Compound & Symmetry & Theory & Lattice constant a [Å] & Density [g/cm³] & Mean distance to the nearest neighbour [Å] & Mean distance from Pb to its 12 nearest neighbours [Å] & observed \\
\hline
antiperovskite PbSr₃O & Pm3̄m, no. 221 & DFT (PBE) & 5.211 & 5.705 & 2.821 & 3.685 & a = 5.151 Å (cubic antiperovskite) \\